{"formula": "ScHf6TaGe16", "sg": "C2", "case": "(130) surface", "xc": "RPBE", "Ead of O using RPBE [eV]": -1.33, "energy of adsorption of CO (GGA-RPBE) [eV]": -1.51, "DFT-RPBE adsorption energy of atomic oxygen minus that of CO [eV]": 0.18}
{"formula": "rhombohedral Pb2Ti3O8", "sg": "R-3m, #166", "xc": "DFT (r2SCAN)", "net spin moment [μB/atom]": 0.00}
{"formula": "tetragonal ordered Mg0.25Cd0.25Zn0.5BeTe2", "sg": "P-4, #81", "case": "carriers: holes", "xc": "HSE06 with spin-orbit coupling where it matters, at 300 K", "density of states effective mass of holes calculated with the HSE06 hybrid functional [m0]": 0.79}
{"formula": "monoclinic V7Mn6Fe2", "sg": "P2/m, #10", "xc": "DFT (r2SCAN)", "remark": "the magnetic order is undecided", "maximum magnetic moment on an individual atom [Bohr magnetons]": 3.26, "net magnetization [T]": 0.51, "abs(P(EF)) [%]": 3}
{"formula": "rhombohedral La3AsSe3", "sg": "R3c, #161", "xc": "DFT (r2SCAN)", "shear elastic modulus [GPa]": 36, "Young modulus [GPa]": 91}
{"formula": "trigonal Mg32Hf4BiN3", "sg": "P-3m1, #164", "xc": "DFT (r2SCAN)", "bulk modulus [GPa]": 52}
{"formula": "tetragonal TaVO4", "sg": "I41md, #109", "case": "(100) surface", "xc": "DFT (r2SCAN)", "molecular H2 adsorption energy (DFT, r2SCAN) [eV]": -0.22}
{"formula": "hexagonal ordered Zr0.5Ti0.5N", "sg": "P63/mmc, #194", "xc": "DFT (r2SCAN)", "atomic volume [Å^3/atom]": 10.9}
{"formula": "triclinic Ca4Be3(SeO4)F12", "sg": "P1, #1", "xc": "r2SCAN+rVV10", "net spin moment [μB/atom]": 0.00}
{"formula": "spinel Lu2CdSe4", "xc": "r2SCAN+rVV10", "net spin moment [μB/atom]": 0.00}
{"formula": "hexagonal K2Si4O9", "sg": "P63/m, #176", "xc": "r2SCAN+rVV10", "atomic volume [Å^3/atom]": 11.9, "lab value": "volume = 12.00 Å³/atom (diffraction)"}
{"formula": "trigonal LiTi20TaC12O11", "sg": "P31m, #157", "xc": "DFT (PBEsol)", "computed E_gap [eV]": 0.00}
{"formula": "Hg2TlI", "sg": "Cmcm", "xc": "HSE06 with spin-orbit coupling", "difference between the direct and fundamental band gaps (HSE06+SOC) [eV]": 0.97, "SOC-induced band gap narrowing (HSE06) [eV]": 0.12}
{"formula": "monoclinic Sn3O2Br2", "sg": "P21/m, #11", "xc": "r2SCAN+rVV10", "atomic volume [Å^3/atom]": 25.5}
{"formula": "tetragonal BaNi5Ga3", "sg": "P4/mbm, #127", "xc": "DFT (r2SCAN)", "atomic volume [Å^3/atom]": 16.0}
{"formula": "hexagonal CsTi2TaS6", "sg": "P63/mcm, #193", "xc": "DFT (r2SCAN)", "atomic volume [Å^3/atom]": 26.6}